{"compound": "C", "space_group": "R-3m", "system": "-1% uniaxial strain along [0001]", "method": "LDA", "volume [Å³ per atom]": 8.8, "experimental value": "unstrained C (Fd-3m): volume 5.67 Å³/atom (293 K, diffraction)"}
{"compound": "MgAgAs-type TiPtGe", "system": "applied [001]–[110] shear of +2.4%", "method": "HSE06", "mean distance to the nearest neighbour [Å]": 2.551, "shortest distance from Pt to its first shell of neighbours [Å]": 2.550, "longest distance from Pt to its first shell of neighbours [Å]": 2.585}
{"compound": "PuIn2", "space_group": "Cmmm", "method": "PET-OMat-S (machine-learned potential)", "remark": "not the ground state", "volume [Å³ per atom]": 25.6}
{"compound": "Rb2CuAuCl2Br4", "space_group": "I4/mmm", "method": "HLE17", "hole mass (harmonic mean over directions) [m_e]": 0.469}
{"compound": "Al4GaN4As", "space_group": "I-4m2", "method": "PET-MAD-S 1.6 (machine-learned potential)", "volume [Å³ per atom]": 12.5}
{"compound": "Ba8Cu3Au3Zn2", "space_group": "P1", "method": "HSE06", "remark": "doubtful: it includes the strain energy of another functional's geometry", "formation energy [eV per atom]": -0.31}
{"compound": "CoIr2PdGe4", "space_group": "Pm", "method": "r2SCAN", "remark": "doubtful: it includes the strain energy of another functional's geometry", "formation energy [eV per atom]": -0.34}
{"compound": "ordered Cd0.8Hg0.2S", "space_group": "R-3m", "method": "MACE-MPA-0 (machine-learned potential)", "remark": "without LO-TO splitting", "highest zone-center phonon [cm⁻¹]": 249}
{"compound": "Cu2NCl", "space_group": "P-6m2", "method": "PBEsol", "magnetic moment [μB per atom]": 0.21}
{"compound": "manganese aluminum", "space_group": "Pm-3m", "system": "uniaxial strain ε = +0.75% along [111]", "method": "CHGNet 0.3.0 (machine-learned potential)", "energy relative to the unstrained cell [meV/atom]": 0.242, "uniaxial stress, positive in tension [GPa]": 0.741}
{"compound": "Mn2CSb", "space_group": "P63/mmc", "method": "PET-OMat-S (machine-learned potential)", "bulk modulus [GPa]": 112}
{"compound": "IrNi2Si4", "space_group": "R-3m", "method": "SCAN+rVV10", "volume [Å³ per atom]": 13.2}
{"compound": "copper germanium telluride", "space_group": "Cc", "method": "MACE-MPA-0 (machine-learned potential)", "energy relative to the Imm2 order [meV/atom]": -0.943}
{"compound": "Pb2FeSbO6", "space_group": "Fm-3m", "method": "PET-OMat-S (machine-learned potential)", "remark": "not the ground state", "bulk modulus [GPa]": 150}
{"compound": "Y2CuZn4Ga3", "space_group": "P-4m2", "system": "+2% biaxial strain in the (100) plane, other dimensions held", "method": "PBEsol", "calculated band gap [eV]": 0.00}
{"compound": "Mn2GeBr6", "space_group": "C2/m", "method": "r2SCAN", "remark": "doubtful: it includes the strain energy of another functional's geometry", "formation energy [eV per atom]": -1.14}
{"compound": "FeCo2Ga", "space_group": "Fm-3m", "method": "HISS", "calculated band gap [eV]": 0.00, "experimental value": "band gap 0 eV (metallic, no gap)"}
{"compound": "VMnAl2", "space_group": "P4/mmm", "system": "(001) plane strained biaxially by +3%, remaining dimensions unchanged", "method": "HSE06", "magnetic moment [μB per atom]": 0.98}
{"compound": "Pu2Pt2Pb", "space_group": "P4/mbm", "method": "r2SCAN", "volume [Å³ per atom]": 23.4}
{"compound": "GdLaO3", "space_group": "P63/mmc", "method": "TPSSh", "largest spin moment on one atom [μB]": 6.733}
{"compound": "Rh3CuZn4", "space_group": "Cmcm", "method": "BEEF-vdW", "density of states within about 0.4 eV of the Fermi level [states/eV per atom]": 0.319}
{"compound": "Tl2HgSnS4", "space_group": "C2", "method": "TASK", "hole mass (harmonic mean over directions) [m_e]": 0.673}
{"compound": "Ni2CuAl5", "space_group": "Imm2", "method": "BEEF-vdW", "density of states within about 0.2 eV of the Fermi level [states/eV per atom]": 0.420}
{"compound": "Ni5Sn", "space_group": "R32", "system": "magnetic ordering: ferromagnetic", "method": "HISS", "calculated band gap [eV]": 0.00}
{"compound": "IGZO", "space_group": "Imma", "method": "evGW0@r²SCAN", "calculated smallest direct gap [eV]": 3.588, "experimental value": "ZnInGaO4 (R-3m): band gap 3.27 eV (powder, optical gap)"}
{"compound": "V2MoCrN4", "space_group": "P-6m2", "method": "SevenNet-l3i5 (machine-learned potential)", "lowest optical phonon at the zone centre (negative if imaginary) [cm⁻¹]": 64.83}
{"compound": "4H-zinc monosulfide", "space_group": "P63mc", "system": "biaxial ε∥ = +0.5%, (11-20) plane", "method": "HSE06", "remark": "doubtful: the reference from which the result counts may be unsound", "energy relative to the unstrained cell [meV/atom]": -0.262}
{"compound": "fluorotribromomethane", "space_group": "Pnma", "system": "at 1.5 GPa", "method": "PET-OMAD-S+D3(BJ) (machine-learned potential)", "remark": "without LO-TO splitting", "highest zone-center phonon [cm⁻¹]": 1043}
{"compound": "Lu3As2Se", "space_group": "P-3m1", "method": "vdW-DF-cx", "density of states within about 0.2 eV of the Fermi level [states/eV per atom]": 0.229}
{"compound": "C4H7I2NTe2", "space_group": "Cc", "system": "+2.4% uniaxial strain along [001]", "method": "r2SCAN", "calculated band gap [eV]": 1.99}
{"compound": "MgHfNbC", "space_group": "P2/m", "method": "optB88-vdW", "volume [Å³ per atom]": 17.1}
{"compound": "HfSn2SSe5", "space_group": "P3m1", "system": "uniaxial strain ε = -0.75% along [1-100]", "method": "rev-vdW-DF2", "remark": "doubtful", "electron effective mass [electron masses]": 0.39}